vanadyl phosphate in P4/nmm, initialized in the P4/n phase
functional: r2SCAN meta-GGA
density: 3.322 g/cm³
mean distance to the nearest neighbour: 1.548 Å
lattice constant a: 6.187 Å
shortest distance from V to another atom: 1.584 Å

Li4Si2S5O in Cm
functional: HSE06 hybrid DFT
remark: doubtful
electron effective mass: 0.71 electron masses

RbLiTiF6 in P312
functional: vdW-DF-C09
lowest optical phonon at the zone centre (negative if imaginary): 62.16 cm⁻¹

Ce3Ni2B2N3 in I4/mmm, +1% biaxial strain in the (001) plane
functional: SOGGA11
calculated band gap: 0.0 eV

C3H5Br5NNb in Pna21, using the C3H5Cl5NNb cell parameters
functional: r²SCAN+rVV10
calculated smallest direct gap: 1.949 eV

MgTiCl6 in P3
functional: PET-OMAD-S (machine-learned potential)
formation energy: -1.6 eV per atom

Ba2Sr2SnGeS8 in Pm
functional: ωB97X
calculated smallest direct gap: 8.229 eV

ScHfNi4Al2 in P-6m2
functional: HSE06 hybrid DFT
calculated band gap: 0.0 eV

BaLaPd2P2 in P-3m1
functional: DFT (PBEsol)
volume: 22 Å³ per atom

Li6UO6 in R-3m, +3% biaxial strain in the (0001) plane
functional: DFT (PBEsol)
static dielectric constant: 7

Ga3Al5PAs7 in R3m, external pressure of 1.5 GPa
functional: MVS
electron effective mass: 0.34 electron masses

Ca3SeO6 in R-3
functional: DFT-LDA
remark: doubtful
electron effective mass: 1.04 electron masses

Ni2Mo3O8 in P63mc, +2% (0001) biaxial strain
functional: r2SCAN meta-GGA
remark: doubtful: this method may have relaxed the cell to another structure than the given one
magnetic moment: 0.3 μB per atom

MgCdZnSnS4 in I-4
functional: HSE06 hybrid DFT
calculated smallest direct gap: 2.541 eV
hole mass (harmonic mean over directions): 0.702 m_e

Hf3Mo2C2N3 in R3m, external pressure of 7.5 GPa
functional: r²SCAN-L
density of states within about 0.2 eV of the Fermi level: 0.373 states/eV per atom

In4AlGa5As8Bi2 in C2, shear strain of +2.25% between the [010] and [100] directions
functional: r2SCAN meta-GGA
mean distance to the nearest neighbour: 2.539 Å
shortest distance from As to its first shell of neighbours: 2.484 Å
longest distance from As to its first shell of neighbours: 2.647 Å

MnPt6Ni in P4/mmm
functional: HSE06 hybrid DFT
calculated band gap: 0.0 eV

Ba2AgSbO6 in I4/m
functional: DFT (PBEsol)
volume: 14 Å³ per atom

ZrNiAs in Cmcm, +0.8% biaxial strain in the (001) plane
functional: r²SCAN+D3(BJ)
density of states within about 0.2 eV of the Fermi level: 0.759 states/eV per atom
energy relative to the unstrained cell: 1.231 meV/atom
mean in-plane stress, positive in tension: 1.586 GPa

CsScH2P2O8 in P21/c, +4.5% uniaxial deformation along [100]
functional: DFT (PBEsol)
energy relative to the unstrained cell: 6.782 meV/atom
uniaxial stress, positive in tension: 3.876 GPa

SnZn4Te5 in R-3m
functional: DFT (PBEsol)
volume: 24 Å³ per atom

ordered GeAs0.5P0.5 in Amm2
functional: PET-MAD-S 1.6 (machine-learned potential)
volume: 19 Å³ per atom

BaVO2H in P4/mmm, using the SrVO2H cell parameters
functional: PBEsol+DMFT
largest lasting moment of a d shell in the paramagnet: 1.828 μB
largest instantaneous moment of a d shell: 2.197 μB
mass enhancement of the quasiparticles: 5.841

KB2AsO6 in R-3
functional: DFT (PBEsol)
lowest optical phonon at the zone centre (negative if imaginary): 118.5 cm⁻¹
mean electronic relative permittivity: 3.040
long-wavelength refractive index (mean over directions): 1.744
birefringence (extraordinary less ordinary index): -0.245

SnI3Br in Pmn21
functional: r²SCAN+D3(BJ)
formation energy: -0.8 eV per atom

CsRbLa2O4 in P-6m2, -1% uniaxial deformation along [1-100]
functional: HSE06 hybrid DFT
onset of strong absorption (10 per μm): 5.551 eV
reflectance at 589 nm: 9.397 %
refractive index at 589 nm: 1.884
extinction coefficient at 589 nm: 0.000
refractive index at 193 nm: 2.277
extinction coefficient at 193 nm: 0.330

LaAu2GeSb in P4/nmm
functional: MACE-MPA-0 (machine-learned potential)
lowest optical phonon at the zone centre (negative if imaginary): -29.04 cm⁻¹

ordered CdS0.4Se0.6 in I4/mmm, -2.4% uniaxial deformation along [001]
functional: PET-OMat-S (machine-learned potential)
energy relative to the unstrained cell: 3.989 meV/atom
uniaxial stress, positive in tension: -2.407 GPa

Hf2Sn2C3O in R-3m, external pressure of 15 GPa
functional: r²SCAN+SOC
density of states within about 0.2 eV of the Fermi level: 0.294 states/eV per atom

In2Al3N5 in C2/m, +2% biaxial strain in the (001) plane
functional: GLLB-SC
hole mass (harmonic mean over directions): 0.772 m_e

SrAlO3 in Pm-3m
functional: SCAN
calculated band gap: 0.0 eV

gadolinium fluoride in P63/mmc
functional: DFT (PBEsol)
magnetic moment: 1.8 μB per atom
expt.: GdF3 (Pnma): saturation moment per atom = 1.75 μB (powder, 2 K, VSM magnetometry)